First-principles data

quartz (SiO$_{2}$) (space group P3$_{2}$21) by HSE06 -> calculated smallest direct gap 7.972 eV; vs measured: SiO2 (P42/mnm): optical gap 8.75 eV (single crystal, 290 K, optical absorption threshold)
cubic NbZrPb$_{2}$O$_{6}$ (space group Fm$\bar{3}$m) by MACE-MPA-0 (machine-learned potential) -> formation energy -2.31 eV per atom